{"formula": "monoclinic Mo₂S₃ (molybdenum sesquisulfide)", "sg": "P2₁/m", "xc": "MACE-MPA-0 (a learned potential that was trained on PBE), at its own relaxed structure and not DFT's", "mean atomic volume [Å³/atom]": 17, "expt.": "volume = 16.48 Å³/atom (diffraction)"}
{"formula": "rock-salt CoO", "sg": "Fm-3m", "xc": "PBE0", "top Γ-point phonon frequency ν_max with the long-range dipole-dipole (LO-TO) correction [cm-1]": 576, "longitudinal-optical (LO) phonon frequency at the Brillouin zone center [cm-1]": 576, "expt.": "zone-centre LO phonon = 542 cm⁻¹ (NaCl structure)"}